DFT results

Al$_{2}$GaAs$_{3}$ (I$\bar{4}$m2), +2% biaxial strain in the (001) plane by PBE (remark: doubtful) -> static relative permittivity 14
Ge$_{2}$Ga$_{2}$Te$_{5}$ (P$\bar{3}$m1), +3% biaxial strain in the (0001) plane by r2SCAN+rVV10 -> lattice parameter a 4.211 angstrom, lattice parameter c 16.24 angstrom, density ρ 6.144 g/cm³, mean nearest-neighbour (NN) spacing 2.849 angstrom, shortest center-to-vertex distance in the Te coordination polyhedron 2.754 angstrom, longest Te bond length in the first coordination shell 3.106 angstrom
AlBa$_{3}$As$_{3}$ (Cmce), +3% biaxial strain in the (001) plane by PET-OMAD-S+D3(BJ) (machine-learned potential) -> strain energy per atom 14.45 meV atom⁻¹, mean in-plane normal stress in the tension-positive convention 2.361 GPa
ordered Sn$_{0.75}$Si$_{0.25}$Se$_{2}$ (P$\bar{3}$m1), -2.25% biaxial strain in the (0001) plane, other dimensions held by HSE06@PBE (remark: doubtful: the step to a band edge, which was taken from another method's bands, may not hold here) -> computed band gap 0.8 eV
ReSSe (R3m), on the lattice of WSSe by LDA (VWN) -> computed band gap 0.0 eV [experiment: unstrained ReSSe (alloy, P-1): optical gap 1.39 eV (exciton peak in optical absorption)]
ZrAu$_{2}$CaSe$_{4}$ (Imm2), on the lattice of PbAu2ZrSe4 by LDA -> DOS near E$_{F}$ (about ±0.2 eV) 0.157 states/eV per atom
Al$_{3}$Y$_{2}$BN$_{6}$ (P3m1) by MACE-MPA-0 (machine-learned potential) -> ΔE$_{f}$ -1.0 eV per atom
SnSiO4 (Cmmm), at 2 GPa by PBE -> atomic volume 10 Å³ per atom
Sc2S2Se (I-4m2) by PW91 -> computed direct gap E$_{g}$,dir 0.667 eV
SnCuNi$_{2}$ (Pm$\bar{3}$m) by PBEsol (remark: doubtful: it includes the strain energy of another functional's geometry) -> ΔE$_{f}$ 0.0 eV per atom
fluorite-type LuH2 (Fm-3m), -0.5% biaxial strain in the (111) plane by r2SCAN -> wavenumber of the lowest-lying optical phonon at the Brillouin zone centre (negative if imaginary) 1004 cm⁻¹
InAg$_{3}$ (P$\bar{3}$m1) by vdW-DF -> DOS near E$_{F}$ (about ±0.2 eV) 0.330 states/eV per atom, average electron speed at the Fermi level 11.40 10⁵ m/s